| compound | space group | system | method | remark | volume per atom [A^3/atom] | experiment |
|---|---|---|---|---|---|---|
| Ca<sub>3</sub>Hg<sub>2</sub>P<sub>4</sub> | C2/m | - | r²SCAN+D3(BJ)-ATM | - | 21.9 | - |
| ordered Zr<sub>0.5</sub>Ti<sub>0.5</sub>Te<sub>2</sub> | P2/m | - | rVV10 | - | 29.7 | - |
| SnPbGe4 | Cm | - | DFT (PBEsol) | - | 27.4 | - |
| Cu<sub>3</sub>S<sub>2</sub> | R32 | - | DFT-LDA | - | 14.2 | - |
| AlAsGaSb | Pmm2 | at 1.5 GPa | GAM | - | 26.9 | - |
| ordered GaSb<sub>0.5</sub>P<sub>0.5</sub> | P-4m2 | - | HSE06 hybrid DFT | - | 24.4 | - |
| As<sub>2</sub>Cu<sub>2</sub>PbSr | P-3m1 | - | HSE12 | - | 22.0 | - |
| KGaSnS4 | I-4 | +0.75% biaxial strain in the (001) plane | DFT-LDA | - | 26.4 | - |
| Ag<sub>2</sub>GePSr | I4mm | - | MACE-MPA-0 (machine-learned potential) | - | 21.2 | - |
| Be2SeS | Cmmm | - | WC | - | 16.3 | - |
| AsIn<sub>7</sub>N<sub>2</sub>P<sub>4</sub> | R3m | - | PET-OMat-S (machine-learned potential) | - | 23.8 | - |
| Fe6GaGe | P4/mmm | - | MACE-MPA-0 (machine-learned potential) | - | 12.2 | - |
| Mg2YZn4 | I4/mmm | - | vdW-DF3-opt2 | - | 18.0 | - |
| Nb<sub>2</sub>Ni<sub>3</sub>Ti | P4/mmm | - | DFT (PBEsol) | - | 13.5 | - |
| ClLuO<sub>4</sub>Sb<sub>2</sub> | P4/mmm | biaxial ε<sub>∥</sub> = +0.8%, (100) plane | DFT (PBEsol) | - | 15.1 | - |
| ordered InAs<sub>0.75</sub>Sb<sub>0.25</sub> | R3m | biaxial ε<sub>∥</sub> = -1%, (0001) plane | r²SCAN+SOC | - | 29.7 | - |
| GaI<sub>2</sub>InSe<sub>2</sub> | Cm | - | rVV10 | - | 33.5 | - |
| BaCaAu2Ag2 | P-3m1 | at 2 GPa | r2SCAN meta-GGA | - | 24.8 | - |
| Ag<sub>3</sub>Al<sub>5</sub> | P4mm | - | r²SCAN+SOC | - | 16.3 | - |
| SrAu2CuSn | I-4m2 | - | PET-MAD-S 1.6 (machine-learned potential) | - | 22.4 | - |
| NO<sub>2</sub>PbSb | Ima2 | - | revPBE0 | - | 13.5 | - |
| MnNb<sub>2</sub>Rh<sub>3</sub> | P4/mmm | - | r2SCAN meta-GGA | not the ground state | 15.2 | - |
| strontium peroxide | Cmcm | +1.5% [001] uniaxial strain | DFT (PBEsol) | - | 17.2 | unstrained SrO2 (I4/mmm): volume 13.76 Å³/atom (diffraction) |
| B<sub>2</sub>NP | I-42d | +1% [100] uniaxial strain | DFT (PBEsol) | - | 8.6 | - |
| GaPSc<sub>2</sub> | Cmcm | biaxial ε<sub>∥</sub> = +0.5%, (001) plane | r2SCAN meta-GGA | - | 19.6 | - |
| Ga<sub>4</sub>LuS<sub>8</sub>Sc | C2/m | - | PET-MAD-S 1.6 (machine-learned potential) | - | 20.7 | - |
| AlHgIS | P3m1 | - | PET-OMat-S+D3(BJ) (machine-learned potential) | - | 29.1 | - |
| α-lead dioxide | - | +1% [100] uniaxial strain | PET-OMAD-S+D3(BJ) (machine-learned potential) | - | 13.4 | unstrained PbO2 (Pbcn): volume 13.49 Å³/atom (diffraction) |
| As<sub>3</sub>Ga<sub>2</sub>In<sub>4</sub>Sb<sub>3</sub> | P3m1 | +0.5% [1-100] uniaxial strain | PET-OMat-S (machine-learned potential) | - | 31.2 | - |
| MgSSeZn | P6<sub>3</sub>mc | at 1 GPa | r2SCAN meta-GGA | - | 22.4 | - |
| C<sub>2</sub>PTi<sub>4</sub>Zn | P-6m2 | - | r²SCAN+SOC | - | 13.2 | - |
| MoSSe<sub>3</sub>W | P3m1 | - | HSE06+D3(BJ) | - | 18.3 | - |